DFT results

Compound & Space group & Case & experimental value & Functional & Remark & Result \\
\hline
rock salt AlN with Mg on 16.7% of the cation sites and Ti on 16.7% of the cation sites & - & stress-free, one quasi-random Al32Mg8Ti8N48 cell & - & DFT (LDA) & not checked against measurements & a-axis length 4.086 Å \\
layered hexagonal phase of AlN with a gadolinium cation fraction of 16.7%, constrained to stay flat & - & ε$_{xx}$ = ε$_{yy}$ = -2% referred to the wurtzite phase's (0001) plane, one SQS realization, Al$_{40}$Gd$_{8}$N$_{48}$ & - & r²SCAN+rVV10 & not checked against measurements & a-axis length 3.163 Å; lattice parameter c 5.227 Å \\
layered hexagonal (held flat) Al0.67Sc0.33N with compensating vacancies on 2.08% of the cation sites and compensating vacancies on 2.08% of the N sites & - & fully relaxed, single Al$_{31}$Sc$_{16}$N$_{47}$ SQS & - & DFT (r2SCAN) & - & a-axis length 3.437 Å; lattice parameter c 4.300 Å \\
anatase TiO2 with 1 Si for Ti in 8 formula units & - & stress-free, space group P-42m, the ideal anatase cell's axes a ≤ b & - & r²SCAN+rVV10 & not checked against measurements & unit-cell dimension a 3.731 Å; b-axis lattice constant 3.731 Å; c 9.452 Å; V$_{f}$.u. 32.90 Å3 \\
CaTiO$_{3}$ perovskite with 2 H_i and 1 V_Ca per 8 f.u. & - & zero-stress geometry in P1, lowest-energy atomic arrangement found, axes chosen so that a$_{pc}$ ≤ b$_{pc}$ ≤ c$_{pc}$ & - & DFT-PBEsol & not checked against measurements & unit-cell dimension a 3.796 Å; b-axis lattice constant 3.803 Å; c 3.825 Å; V$_{f}$.u. 55.22 Å3; average M–X–M angle between connected octahedra 152.3 degrees; largest deviation of α, β or γ from 90° 1.0 degrees \\
layered hexagonal phase of Al$_{0.67}$Sc$_{0.33}$N with a lanthanum cation fraction of 16.7%, constrained to stay flat & - & ε$_{xx}$ = ε$_{yy}$ = 0% referred to the wurtzite phase's (0001) plane, one SQS realization, Al$_{24}$Sc$_{16}$La$_{8}$N$_{48}$ & - & r²SCAN+rVV10 & not checked against measurements & a-axis length 3.417 Å; lattice parameter c 4.854 Å \\
polar orthorhombic Hf$_{0.5}$Zr$_{0.5}$O$_{2}$ (space group 29) with a cation-site Ge fraction of 6.25% & - & (001) film, biaxial strain ε = 0%, one quasi-random cation arrangement in a Hf$_{15}$Zr$_{15}$Ge$_{2}$O$_{64}$ cell & - & DFT-PBEsol & not checked against measurements & a-axis length 5.267 Å; b lattice parameter 5.014 Å; lattice parameter c 5.045 Å \\
perovskite CaZrO3 & - & (001) film at 0% biaxial strain, space group Pnma, pseudocubic axes a ≤ b & - & DFT-PBEsol & not checked against measurements & unit-cell dimension a 3.991 Å; b-axis lattice constant 3.991 Å; c 3.994 Å; V$_{f}$.u. 63.58 Å3; average M–X–M angle between connected octahedra 144.9 degrees; largest deviation of α, β or γ from 90° 2.0 degrees \\
Y/Al co-doped CaTiO$_{3}$ perovskite (2 Y replacing Ca and 2 Al replacing Ti per 8 f.u.) & - & SG P1, 1 SQS cell, unstressed, pc axes a ≤ b ≤ c & - & DFT (LDA) & not checked against measurements & unit-cell dimension a 3.732 Å; b-axis lattice constant 3.749 Å; c 3.751 Å; V$_{f}$.u. 52.47 Å3 \\
Ba-substituted polar orthorhombic Hf$_{0.5}$Zr$_{0.5}$O$_{2}$ with Ba on 6.25% of cation sites and 3.12% of the O sites vacant to compensate it & - & (001) film, biaxial strain ε = -2%, one quasi-random cation arrangement in a Hf$_{15}$Zr$_{15}$Ba$_{2}$O$_{62}$ cell & - & DFT (LDA) & not checked against measurements & a-axis length 5.136 Å; b lattice parameter 4.892 Å; lattice parameter c 5.142 Å \\
GaN (wurtzite), Zn content 12.5% and Si content 12.5% of cation sites & - & fully relaxed, single Ga$_{36}$Zn$_{6}$Si$_{6}$N$_{48}$ SQS & - & DFT (r2SCAN) & not checked against measurements & a-axis length 3.163 Å; lattice parameter c 5.154 Å \\
Nd-doped wurtzite AlN with Nd on 16.7% of cation sites & - & fully relaxed, single Al$_{40}$Nd$_{8}$N$_{48}$ SQS & - & DFT (LDA) & not checked against measurements & a-axis length 3.218 Å; lattice parameter c 5.110 Å \\
hexagonal wurtzite Al$_{0.67}$Sc$_{0.33}$N with a cation-site Ca fraction of 8.33% and an anion-site O fraction of 8.33% & - & fully relaxed, single Al$_{28}$Sc$_{16}$Ca$_{4}$N$_{44}$O$_{4}$ SQS & - & DFT (LDA) & not checked against measurements & a-axis length 3.296 Å; lattice parameter c 4.944 Å \\
wurtzite GaN with Sc on 33.3% of the cation sites & - & (0001) film at 0% biaxial strain, one quasi-random Ga32Sc16N48 cell & - & DFT (r2SCAN) & not checked against measurements & a-axis length 3.304 Å; lattice parameter c 5.207 Å \\
Sc-doped wurtzite AlN with Sc on 8.33% of cation sites & - & (0001) film, biaxial strain ε = -3%, one quasi-random cation arrangement in an Al$_{44}$Sc$_{4}$N$_{48}$ cell & - & DFT-PBEsol & not checked against measurements & a-axis length 3.056 Å; lattice parameter c 5.099 Å \\
wurtzite Al0.75Sc0.25N with B on 8.33% of the cation sites & - & (0001) film at -2% biaxial strain, one quasi-random Al32Sc12B4N48 cell & - & r²SCAN+rVV10 & not checked against measurements & a-axis length 3.142 Å; lattice parameter c 5.051 Å \\
BaZrO$_{3}$ perovskite & - & (001) film at +3% biaxial strain, space group Ima2, pseudocubic axes a ≤ b & - & r²SCAN+rVV10 & not checked against measurements; its symmetry isn't settled & unit-cell dimension a 4.320 Å; b-axis lattice constant 4.320 Å; c 4.130 Å; V$_{f}$.u. 77.07 Å3; average M–X–M angle between connected octahedra 174.9 degrees \\
Sc-doped wurtzite GaN with Sc on 41.7% of cation sites & - & (0001) film, biaxial strain ε = -2%, one quasi-random cation arrangement in a Ga$_{28}$Sc$_{20}$N$_{48}$ cell & - & DFT (r2SCAN) & not checked against measurements & a-axis length 3.271 Å; lattice parameter c 5.321 Å \\
Er-substituted polar orthorhombic ZrO$_{2}$ with Er on 6.25% of cation sites and 1.56% of the O sites vacant to compensate it & - & (111) film, biaxial strain ε = -2%, one quasi-random cation arrangement in a Zr$_{30}$Er$_{2}$O$_{63}$ cell & - & DFT (LDA) & not checked against measurements & a-axis length 5.171 Å; b lattice parameter 4.997 Å; lattice parameter c 5.038 Å \\
Si-doped wurtzite GaN with Si on 6.25% of cation sites and charge-compensating vacancies on 2.08% of cation sites & - & fully relaxed, single Ga$_{44}$Si$_{3}$N$_{48}$ SQS & - & hybrid DFT (HSE06) & not checked against measurements & a-axis length 3.169 Å; lattice parameter c 5.157 Å \\
D022 Al3V & I4/mmm & - & a = 3.78, c = 8.33 Å (D0_22) & DFT-PBEsol & - & unit cell dimension a 3.738 Å; c 8.245 Å \\
polar orthorhombic (Pca21) HfO2 with Sr on 6.25% of the cation sites and compensating vacancies on 3.12% of the O sites, with the dopants filling adjacent cation planes in turn, normal to the polar phase's c axis & - & stress-free, Hf30Sr2O62 cell & - & DFT-PBEsol & not checked against measurements & a-axis length 5.237 Å; b lattice parameter 5.038 Å; lattice parameter c 5.093 Å \\
Mo2N & I41/amd & - & a = 4.204 Å (β, tetragonal) & RPBE & the lattice has imaginary phonons at 295 K in one or more functionals & unit cell dimension a 4.2728 Å; c 8.0622 Å \\
IrYGe & Pnma & lattice parameters b < a < c & a = 6.834, b = 4.263, c = 7.62 Å (Guinier powder X-ray diffraction, on the paper's own axes) & DFT (r2SCAN) & - & unit cell dimension a 6.875 Å; b lattice parameter 4.291 Å; c 7.594 Å \\
oxygen-deficient Al-doped rutile TiO$_{2}$ (2 Ti-site Al and 1 O vacancy in 8 f.u.) & - & most energetically favorable configuration examined, (100) film with -1% biaxial misfit strain, symmetry P1, ideal rutile parent-cell axes & - & DFT (LDA) & not checked against measurements & unit-cell dimension a 4.559 Å; b-axis lattice constant 4.459 Å; c 2.898 Å; V$_{f}$.u. 29.45 Å3; largest deviation of α, β or γ from 90° 1.6 degrees \\
oxygen-deficient Sc-doped rutile TiO$_{2}$ (2 Ti-site Sc and 1 O vacancy in 8 f.u.) & - & lowest-energy configuration found, (101) film coherently strained to IrO$_{2}$, space group P1, ideal rutile axes & - & DFT-PBEsol & not checked against measurements & unit-cell dimension a 4.643 Å; b-axis lattice constant 4.476 Å; c 3.069 Å; V$_{f}$.u. 31.81 Å3; largest deviation of α, β or γ from 90° 3.5 degrees \\
layered hexagonal (held flat) AlN with Ca on 8.33% of the cation sites and Si on 8.33% of the cation sites & - & clamped to the wurtzite phase's (0001) plane at +1% biaxial strain, one quasi-random Al40Ca4Si4N48 cell & - & DFT (LDA) & not checked against measurements & a-axis length 3.155 Å; lattice parameter c 4.357 Å \\
zinc blende AlN with Zn on 16.7% of the cation sites and Hf on 16.7% of the cation sites & - & stress-free, one quasi-random Al32Zn8Hf8N48 cell & - & DFT-PBEsol & not checked against measurements & a-axis length 4.498 Å \\
HfO$_{2}$ (polar orthorhombic, No. 29) doped with Al and Nb on 12.5% and 12.5% of the cation sites respectively & - & fully relaxed, single Hf$_{24}$Al$_{4}$Nb$_{4}$O$_{64}$ SQS & - & DFT-PBEsol & not checked against measurements & a-axis length 5.270 Å; b lattice parameter 4.942 Å; lattice parameter c 5.007 Å \\
layered hexagonal phase of Ga$_{0.75}$Sc$_{0.25}$N with a lanthanum cation fraction of 4.17%, constrained to stay flat & - & fully relaxed, single Ga$_{34}$Sc$_{12}$La$_{2}$N$_{48}$ SQS & - & DFT-PBEsol & not checked against measurements & a-axis length 3.454 Å; lattice parameter c 4.626 Å \\
(Al, Cl) co-doped rutile TiO$_{2}$ with 1 Al replacing Ti and 1 Cl replacing O in 16 formula units & - & most stable ordering identified (Cm), optimized at zero stress, undistorted rutile axes labeled so that a ≤ b & - & DFT (LDA) & not checked against measurements; the rutile cell can't hold a distortion that may lower it & unit-cell dimension a 4.580 Å; b-axis lattice constant 4.580 Å; c 2.925 Å; V$_{f}$.u. 30.67 Å3; largest deviation of α, β or γ from 90° 1.5 degrees \\
AlN (wurtzite), Ca content 8.33% and Ti content 8.33% of cation sites & - & (0001) film, biaxial strain ε = +2%, one quasi-random cation arrangement in an Al$_{40}$Ca$_{4}$Ti$_{4}$N$_{48}$ cell & - & DFT-PBEsol & not checked against measurements & a-axis length 3.251 Å; lattice parameter c 4.929 Å \\